DFT results

r2SCAN gives ZnGaON (Pca21) a B_0 of 170 GPa.
r2SCAN predicts that Nb3C2 (#166) has a B_0 of 250 GPa.
r2SCAN predicts that wurtz-stannite Cu2MgSiS4 has a B_0 of 80 GPa.
PBEsol predicts that Zr4AlC3 (#194) has a B_0 of 165 GPa.
r2SCAN predicts that Mg2PN3 (#9) has a B_0 of 159 GPa.
r2SCAN predicts that Ho3Ru2Ge3 (#63) has a B_0 of 113 GPa.
r2SCAN gives ZrMn3Pd12 (#123) a B_0 of 166 GPa.
r2SCAN gives Mn3Co4Ge (#229) a B_0 of 208 GPa.
r2SCAN predicts that Ba2VSi2O8 (#100) has a B_0 of 90 GPa.
r2SCAN predicts that MgZn7Se8 (#216) has a B_0 of 63 GPa.
r2SCAN predicts that CuTa2S4 (#26) has a B_0 of 96 GPa.
r2SCAN gives Lu3NbO7 (#20) a B_0 of 159 GPa.
r2SCAN+rVV10 gives Zn4P6ON12 (#217) a B_0 of 173 GPa.
PBEsol gives HfNbGe (#139) a B_0 of 161 GPa.
r2SCAN+rVV10 gives Bi2SbSe3 (#164) a B_0 of 35 GPa.
r2SCAN predicts that 4H-SrMnO3 (#194) has a B_0 of 142 GPa. Measurements on SrMnO3 (P63/mmc) find a bulk modulus of 115.6 GPa (4-layer polytype, powder, synchrotron XRD in diamond anvil cell).